DFT results

ordered Ta0.25Nb0.75N [P-6m2], -0.75% (0001) biaxial strain by PET-OMAD-S (machine-learned potential) → volume 10.5 Å³ per atom
tin hafnium zirconium oxide (Sn2HfZrO6) [P4/mmm] by LAK → volume 14.4 Å³ per atom
willemite-II Si3N4 [I-43d], -0.5% biaxial strain in the (111) plane by DFT (PBE) → volume 9.7 Å³ per atom [experimental value: unstrained Si3N4 (P63/m): volume 10.39 Å³/atom (200 K, diffraction)]
BiLi2SbTe4 [Pmma] by SevenNet-l3i5 (machine-learned potential) → volume 30.0 Å³ per atom
high tridymite (SiO2), -1% (0001) biaxial strain by DFT (PBEsol) → volume 16.9 Å³ per atom [experimental value: unstrained SiO2 (P63/mmc): volume 15.23 Å³/atom (diffraction)]
gallium tin oxide (Ga4SnO8) [C2/m], +4.5% (100) biaxial strain by DFT (PBE) → volume 12.5 Å³ per atom
4H-SiC [P63mc], +1.6% biaxial strain in the (0001) plane by Tersoff (force field) → volume 10.4 Å³ per atom [experimental value: unstrained SiC (51-layer polytype, R3m): volume 10.34 Å³/atom (diffraction)]
ordered PbS0.4Se0.6 [C2/m] by DFT (PBEsol) → volume 27.2 Å³ per atom
strontium lead tin oxide (SrPbSn2O6) [Amm2] by DFT (PBE) → volume 14.0 Å³ per atom
intermetallic MoTiNiAl6 [P2], under 7.5 GPa pressure by CHGNet 0.3.0 (machine-learned potential) → volume 14.3 Å³ per atom
manganese telluride (MnTe) [Cmc21] by DFT (PBEsol) → volume 28.9 Å³ per atom [experimental value: MnTe (P63/mmc): volume 25.20 Å³/atom (diffraction)]
ordered Si0.5Ge0.25Sn0.25 [R3m] by DFT (PBEsol) → volume 24.0 Å³ per atom
Li3N [P6/mmm], +1.5% biaxial strain in the (10-10) plane by DFT (PBEsol) → volume 11.1 Å³ per atom [experimental value: unstrained Li3N (P6/mmm): volume 11.36 Å³/atom (diffraction)]
Li2TaNbO6 [R-3], -1% uniaxial strain along [1-100] by SevenNet-0 (machine-learned potential) → volume 10.9 Å³ per atom
titanium vanadium molybdenum nitride (TiV2MoN4) [P3m1], ordered P3m1 structure with 9% unlike-atom pairs by GFN1-xTB (tight binding) → volume 8.9 Å³ per atom
Al2ZnP2I2 [R3m] by DFT-LDA → volume 25.5 Å³ per atom
intermetallic NbMoPt6 [P-6m2] by DFT (PBEsol) → volume 15.2 Å³ per atom
gold gallium telluride (AuGaTe2) [P-3m1] by r2SCAN meta-GGA → volume 24.9 Å³ per atom
lithium niobium bromide (LiNbBr3) [P63/mmc] by r2SCAN meta-GGA → volume 33.0 Å³ per atom
ordered Mg2Si0.5Ge0.5 [P4/mmm] by DFT (PBE) → volume 22.1 Å³ per atom
antiperovskite TlTi3C by MACE-MPA-0 (machine-learned potential) → volume 15.2 Å³ per atom
ordered GeSe0.5Te0.5 [R-3m] by DFT (PBEsol) → volume 23.5 Å³ per atom
gallium aluminum antimonide (GaAl2Sb3) [P3m1] by LAK → volume 30.8 Å³ per atom
platinum palladium germanide (PtPdGe2) [Pmn21], under 2.5 GPa pressure by DFT (PBE) → volume 16.4 Å³ per atom